First-principles data

When unstrained Al (Fm-3m) is measured, the volume is 16.60 Å³/atom (diffraction). MEAM (force field) predicts that dhcp Al (+3% biaxial strain in the (0001) plane) has a volume of 17.1 A^3/atom. PET-OMat-S+D3(BJ) (machine-learned potential) gives GeSi2O6 (C222) (+2% uniaxial strain along [100]) a volume of 14.8 A^3/atom. SevenNet-l3i5 (machine-learned potential) gives LiBrF (No. 139) (remark: doubtful: it relaxed to a cell whose proportions differ from the given one's by over 8%) a volume of 17.3 A^3/atom. SevenNet-l3i5+D3(BJ) (machine-learned potential) predicts that BiAgPCl (No. 31) (+1.5% uniaxial strain along [100]) has a volume of 22.9 A^3/atom. When unstrained In9Ni2K (P6/mmm) is measured, the volume is 23.64 Å³/atom (293 K, diffraction). PET-OMat-S (machine-learned potential) gives In9Ni2K (No. 191) (+1% biaxial strain in the (11-20) plane) a volume of 25.2 A^3/atom. r2SCAN predicts that CuPd2AuSn2 (P-3m1) (at 5 GPa) has a volume of 16.5 A^3/atom. PET-OMat-S (machine-learned potential) gives TiSiO4 (No. 164) (at 8 GPa) a volume of 19.3 A^3/atom. rigid-ion Morse (force field) predicts that Zn2MgO3 (No. 156) (at 12 GPa) has a volume of 11.0 A^3/atom. PET-OMAD-S (machine-learned potential) gives TaNbN2 (P3m1) a volume of 12.8 A^3/atom. PBE gives ε-FeSi (No. 198) a volume of 11.0 A^3/atom. PBEsol gives ilmenite-type MgSnO3 (R-3) (-1.5% biaxial strain in the (0001) plane) a volume of 11.1 A^3/atom. PBE gives GeSi2N4 (No. 6) (at 5 GPa) a volume of 11.1 A^3/atom. MACE-MPA-0 (machine-learned potential) predicts that InAlSb2 (Cm) (-1% uniaxial strain along [001]) has a volume of 32.7 A^3/atom. SevenNet-l3i5 (machine-learned potential) gives Co2NiSiGe (No. 187) (-1.5% biaxial strain in the (0001) plane) a volume of 12.1 A^3/atom. Experimentally, NiAl (Pm-3m) has a volume of 11.96 Å³/atom (diffraction). EAM (force field) gives NiAl (No. 166) (remark: doubtful: it relaxed to a cell whose proportions differ from the given one's by over 8%) a volume of 13.8 A^3/atom. MACE-MPA-0 (machine-learned potential) gives AgLaSTe (No. 14) (+0.8% biaxial strain in the (010) plane) a volume of 26.0 A^3/atom. SevenNet-l3i5 (machine-learned potential) predicts that AlGaSc2O6 (No. 187) (-2.4% biaxial strain in the (0001) plane) has a volume of 10.7 A^3/atom. PBEsol gives MgGeN2 (P21/c) (+2% biaxial strain in the (010) plane) a volume of 12.7 A^3/atom. CHGNet 0.3.0 (machine-learned potential) predicts that GeSi7 (No. 160) (+1% biaxial strain in the (0001) plane) has a volume of 21.1 A^3/atom. PBEsol predicts that SnNaIBr2 (No. 123) has a volume of 39.9 A^3/atom. PBEsol predicts that Ti2ZrPb3O9 (No. 6) (-1.5% uniaxial strain along [010]) has a volume of 13.2 A^3/atom. In the lab, unstrained BaGeF6 (R-3m) shows a volume of 13.63 Å³/atom (diffraction). WC gives BaGeF6 (No. 166) (+0.8% biaxial strain in the (0001) plane) a volume of 14.0 A^3/atom. PET-MAD-S 1.6 (machine-learned potential) predicts that Al3InN3As (No. 156) has a volume of 14.2 A^3/atom. r2SCAN predicts that In5P3As2 (No. 8) (-1.2% uniaxial strain along [010]) has a volume of 26.7 A^3/atom.